Simulation summary

* MgPdGa [Pnma]: DFT (r2SCAN) modulus of elasticity in shear 33 GPa, Young modulus 89 GPa
* Ca1 Cr1 F6 [R3̄]: r2SCAN+U (remark: the magnetic order is undecided) max. atomic moment 1.64 μ_B, μ_0M 0.20 T, energy advantage of parallel spin alignment over the best alternative arrangement 0.0 meV per magnetic atom
* alpha-uranyl oxide [P3̄m1]: hybrid DFT (HSE06) calculated E_g 3.02 eV; vs lab value: UO3 (P-3m1): band gap = 2.26 eV (film, UV-vis spectroscopy)
* AlB [P63/mmc]: r2SCAN+rVV10 density ρ 2.98 g/cc, energy above the lowest-energy combination of other phases 61 meV/atom, E_coh 5.01 eV/atom, DOS(E_F) 0.19 per eV per atom